Simulation summary

With HSE06, we obtain for cadmium monoantimonide (CdSb) in No. 61 a computed lowest direct bandgap of 0.77 eV. Calculations on brannerite-type magnesium metavanadate with AM05 (remark: it relaxed far from the starting structure) yield a computed lowest direct bandgap of 2.70 eV. In the lab, CoP2 (P21/c) shows a band gap of 0.34 eV (powder, temperature dependence of resistivity). With HSE06, we obtain for cobalt diphosphide (CoP2) in No. 14 a computed lowest direct bandgap of 0.57 eV. Calculations on tellurium(IV) chloride (TeCl4) in No. 15 with HSE06+D3 yield a computed lowest direct bandgap of 3.95 eV. In experiments on ZnS (P63mc), the band gap is 3.91 eV (2H, 2 K, gap at Gamma). Calculations on wurtzite zinc monosulfide in No. 186 (structure from r2SCAN relaxation) with G0W0@r2SCAN yield a computed lowest direct bandgap of 3.80 eV. Experiment gives La3LuSe6 (Pnnm) a band gap of 1.26 eV (powder, diffuse reflectance). Calculations on La3LuSe6 in Pnnm with LAK yield a computed lowest direct bandgap of 1.09 eV. Experimentally, Cs5P5Se12 (P-4) has an optical gap of 2.17 eV (approximate, absorption edge). Calculations on Cs5P5Se12 in P-4 (on the r2SCAN+rVV10 structure) with r2SCAN0 yield a computed lowest direct bandgap of 3.26 eV. As measured, CsAuI3 (I4/mmm) has a band gap of 1.31 eV. Calculations on mixed-valence perovskite CsAuI3 (based on the r²SCAN-rVV10 crystal structure) with HISS yield a computed lowest direct bandgap of 0.93 eV. In experiments on RbCu2VS4 (Ama2), the band gap is 1.45 eV (optical measurement). With LC-ωPBE, we obtain for RbCu2VS4 in No. 40 (structure from r2SCAN relaxation) a computed lowest direct bandgap of 6.98 eV. With CAM-B3LYP, we obtain for Zn2MoO4(TeO3) in P21 (on the r2SCAN structure) a computed lowest direct bandgap of 7.88 eV. In experiments on CaSe (Fm-3m), the smallest direct gap is 4.9 eV (NaCl type, single crystal, 2 K, direct gap at X point). Calculations on NaCl-type calcium monoselenide (based on the r²SCAN-rVV10 crystal structure) with DD-r2SCANH with spin-orbit coupling yield a computed lowest direct bandgap of 4.55 eV. Experimentally, CsGdHgSe3 (Cmcm) has a band gap of 2.54 eV (orthorhombic, single crystal, (010) face). Calculations on CsGdHgSe3 in No. 63 (based on the r²SCAN-rVV10 crystal structure) with CAM-B3LYP yield a computed lowest direct bandgap of 4.86 eV. When CsI (Pm-3m) is measured, the band gap is 6.2 eV. Calculations on B2 caesium iodide (based on the r²SCAN-rVV10 crystal structure) with HSE06 with spin-orbit coupling yield a computed lowest direct bandgap of 4.69 eV. With SCAN, we obtain for KAg2SbS4 in No. 121 a computed lowest direct bandgap of 1.41 eV. Calculations on Ba2B6O9(OH)4 in P21 with AM05 yield a computed lowest direct bandgap of 5.51 eV. Calculations on orthorhombic perovskite strontium zirconium trioxide in No. 62 (structure from r2SCAN relaxation) with r2SCANh yield a computed lowest direct bandgap of 5.17 eV. With B3LYP, we obtain for CaZn2P2 in No. 164 (structure from r2SCAN relaxation) a computed lowest direct bandgap of 2.20 eV. In experiments on KGaSnSe4 (γ, cubic, Pa-3), the band gap is 2.1 eV. Calculations on KGaSnSe4 in No. 23 (based on the r²SCAN-rVV10 crystal structure) with HSE06 yield a computed lowest direct bandgap of 2.63 eV. Experiment gives Tl2SnS3 (C2/m) a band gap of 1.44 eV (monoclinic). Calculations on Tl2SnS3 in No. 12 with HSEsol yield a computed lowest direct bandgap of 1.43 eV. As measured, Cs2HgSn3Se8 (P212121) has a band gap of 1.96 eV (orthorhombic). Calculations on Cs2HgSn3Se8 in P212121 with BLYP (remark: it relaxed far from the starting structure) yield a computed lowest direct bandgap of 1.19 eV. In experiments on LiB3O5 (Pna21), the band gap is 7.78 eV (298 K, direct). Calculations on LBO (LBO) (structure from r2SCAN relaxation) with HSE06 with spin-orbit coupling yield a computed lowest direct bandgap of 8.35 eV. Experiment gives BaPd(IO3)4 (P1) a band gap of 1.97 eV (UV-vis diffuse reflectance). Calculations on BaPd(IO3)4 in P1 (on the r2SCAN structure) with TASK yield a computed lowest direct bandgap of 2.46 eV. In the lab, Tl2CdSnSe4 (I-42m) shows a band gap of 1.39 eV (optical). Calculations on Tl2CdSnSe4 in I-42m (on the r2SCAN+rVV10 structure) with B3LYP yield a computed lowest direct bandgap of 1.60 eV. As measured, K2Ce(PO4)2 (P21/c) has a band gap of 2.46 eV (optical absorption). With r2SCANh, we obtain for K2Ce(PO4)2 in I41/amd (on the r2SCAN structure) a computed lowest direct bandgap of 2.70 eV.